Simulation summary

compound & symmetry & system & expt. & functional & remark & V/N [Å³ per atom] \\
\hline
calcium iridate & P6322, No. 182 & ε_biax = +1.5% in the (0001) plane & unstrained CaIrO3 (Cmcm): volume = 11.29 Å³/atom (2 K, diffraction) & CHGNet 0.3.0 (machine-learned potential) & - & 14.1 \\
Hf3ZrS8 & R-3m & - & - & r2SCAN+D3(BJ) & - & 22.8 \\
MgMnRu2 & R-3m, No. 166 & - & - & HSEsol & doubtful & 13.9 \\
IrMn & P4/mmm, No. 123 & - & volume = 13.53 Å³/atom (diffraction) & BEEF-vdW & - & 13.4 \\